Calculated properties

MnFeCoNi5 in Pmm2 by DFT (PBEsol) => magnetic moment per atom 1.32 μB per atom
NaSH in R3m by PBE+D3(BJ) => mass per unit volume 1.901 g/cm^3, mean NN distance 1.755 Å, a-axis length 4.400 Å, cell length c 8.758 Å, smallest separation between any sodium atom and another atom 2.547 Å; vs experimental value: NaSH (R-3m): density = 1.79 g/cm³ (298 K)
VHfCN in R3m by MACE-MPA-0 (machine-learned potential) => elastic tensor component C44 127.5 GPa, Poisson's ratio (Voigt–Reuss–Hill average) 0.270, polycrystalline P-wave velocity 6.479 km s⁻¹, transverse sound velocity vt of the polycrystalline aggregate 3.637 km s⁻¹, Debye temperature from elastic wave velocities 549.5 K
Zr10AlPb6Sn in P-31m by DFT (PBEsol) => formation enthalpy -0.44 eV/atom
graphite (C) in P63/mmc, ε_biax = +3% in the (0001) plane by r2SCAN+rVV10 => lattice strain Δd/d0 of the (0001) planes 0.640 %
InCuH2O2 in P-4m2, keeping the NaCuH2O2 lattice by DFT (PBE) => computed energy band gap 0.00 eV
alpha-Si3N4 in P31c, ε_biax = +0.8% in the (10-10) plane by GFN1-xTB (tight binding) => CBM effective mass 0.91 m0; vs experimental value: Si3N4 (amorphous): electron mass = 0.5 m_e (film, approximate value)
Ba2CuTeO6 in I4/m, on the lattice of Sr2CuTeO6 by DFT (PBE) => computed energy band gap 0.86 eV
greenockite (CdS), pressurized to 1 GPa by DFT (r2SCAN) => volume per atom 24.9 Å^3/atom; vs experimental value: CdS (P63mc) at ambient pressure: volume = 25.12 Å³/atom (diffraction)
NiMo2 in Fm-3m by DFT (PBE) => formation enthalpy 0.67 eV/atom
Ni3Al in Fm-3m, pressurized to 12 GPa by LAK => average DOS within approximately ±0.2 eV of the Fermi level 0.628 states/eV per atom, Fermi-surface average of vF 3.297 10⁵ m/s
Ni, pressurized to 4.5 GPa by DFT (LDA) => average DOS within approximately ±0.2 eV of the Fermi level 1.611 states/eV per atom, Fermi-surface average of vF 2.926 10⁵ m/s, spin polarisation of the electronic states near the Fermi level -79.09 %, maximum site-projected spin moment 0.604 μB, ΔH relative to the hexagonal close-packed structure -21.94 meV atom⁻¹; vs experimental value: Ni (fcc, Fm-3m) at ambient pressure: ordered moment = 0.6 μB (for Ni, 0 K, neutron diffraction)